KRbBi₂F₈ in P2/m | DFT (r2SCAN) | mean high-frequency relative permittivity: 2.566
BaCdAsF in P4/nmm, +3% uniaxial strain along [001], other dimensions held | DFT (PBEsol) (remark: doubtful) | mean high-frequency relative permittivity: 8.667 | direction-averaged n(0): 2.944
zincblende GaN, at 8 GPa | DFT (PBEsol) | mean high-frequency relative permittivity: 5.714 [experiment: GaN (zinc blende, F-43m) at ambient pressure: electronic permittivity = 5.35 (single crystal, 300 K)]
GaAlP2 in R3m, -3% biaxial strain in the (0001) plane | DFT (PBE) (remark: doubtful) | mean high-frequency relative permittivity: 11.93 | direction-averaged n(0): 3.454
tetragonal SrC₂ | DFT (PBEsol) | mean high-frequency relative permittivity: 3.602
BiScSeTe2 in R3m | PBE+D3(BJ) (remark: doubtful) | mean high-frequency relative permittivity: 18.08
ZrSiC2 in P3m1 | DFT (PBEsol) (remark: doubtful) | mean high-frequency relative permittivity: 13.59 | direction-averaged n(0): 3.686
CuAu-ordered GaAlAs₂ in P4̄m2, +2% uniaxial strain along [001] | DFT (LDA) (remark: doubtful) | mean high-frequency relative permittivity: 11.62
Ga₂AlAs₃ in Imm2, +1.6% uniaxial strain along [010] | DFT (PBE) (remark: doubtful) | mean high-frequency relative permittivity: 13.82 | direction-averaged n(0): 3.717
rocksalt TlBr in Fm3̄m, on the lattice of TlI | DFT (r2SCAN) | mean high-frequency relative permittivity: 3.834 | direction-averaged n(0): 1.958 | birefringence n_∥ − n_⊥ relative to the optic axis: 0.000 [experiment: unstrained TlBr (Pm-3m): electronic permittivity = 5.4 (from n squared), refractive index = 2.3 (at 750 nm)]
TiSiC₂ in P3m1, -2% biaxial strain in the (0001) plane | DFT (PBE) (remark: doubtful) | mean high-frequency relative permittivity: 14.62
RbCl in Pm3̄m | DFT (PBE) | mean high-frequency relative permittivity: 2.698 [experiment: RbCl (rock-salt, Fm-3m): electronic permittivity = 2.19 (square of optical refractive index)]
GeSi2N4 in R3m, +3% uniaxial strain along [0001] | DFT (LDA) | mean high-frequency relative permittivity: 6.000
cubic BAs in F4̄3m | DFT (r2SCAN) | mean high-frequency relative permittivity: 9.317 | direction-averaged n(0): 3.052 | birefringence n_∥ − n_⊥ relative to the optic axis: 0.000 [experiment: refractive index = 3.04 (zincblende, at 908 nm)]
delafossite CuAlO₂ in R3̄m | DFT (r2SCAN) | mean high-frequency relative permittivity: 5.229 | direction-averaged n(0): 2.287 | birefringence n_∥ − n_⊥ relative to the optic axis: -0.358 [experiment: electronic permittivity = 5.1 (single crystal, in the basal plane, fit to refractive-index dispersion from interference fringes)]
Mg₂CdZnO₄ in Pm, -0.8% biaxial strain in the (001) plane | DFT (PBEsol) (remark: doubtful) | mean high-frequency relative permittivity: 4.163 | direction-averaged n(0): 2.040
YGaN2 in P3m1, -1.2% biaxial strain in the (0001) plane | DFT (r2SCAN) | mean high-frequency relative permittivity: 6.486
cubic ZnSe, +1.2% biaxial strain in the (001) plane | DFT (PBEsol) (remark: doubtful) | mean high-frequency relative permittivity: 7.521 | direction-averaged n(0): 2.742 [experiment: unstrained ZnSe (F-43m): electronic permittivity = 5.9, refractive index = 2.66 (wavelength given as 500-600 nm)]
BP in F-43m, on the lattice of BAs | DFT (r2SCAN) | mean high-frequency relative permittivity: 8.952 | direction-averaged n(0): 2.992 | birefringence n_∥ − n_⊥ relative to the optic axis: 0.000 [experiment: unstrained BP (F-43m): refractive index = 3.251 (at 500 nm, 298 K); unstrained BP (zincblende, F-43m): electronic permittivity = 8.6]
LiCuIn₂S₄ in I4̄ | DFT (PBE) (remark: doubtful) | mean high-frequency relative permittivity: 7.372 | direction-averaged n(0): 2.715
Ca₂NCl in R3̄m, -1% uniaxial strain along [0001] | DFT (r2SCAN) | mean high-frequency relative permittivity: 4.326
TiSiO₄ in F4̄3m | DFT (PBE) | mean high-frequency relative permittivity: 2.600 | direction-averaged n(0): 1.612 | birefringence n_∥ − n_⊥ relative to the optic axis: 0.000
BeZnSeTe in P3m1 | DFT (PBEsol) (remark: doubtful) | mean high-frequency relative permittivity: 7.567 | direction-averaged n(0): 2.751
rutile (TiO₂) | DFT (PBE) | mean high-frequency relative permittivity: 7.924 | direction-averaged n(0): 2.815 [experiment: electronic permittivity = 7.37 (rutile, weighted mean over directions), refractive index = 2.7 (rutile, visible)]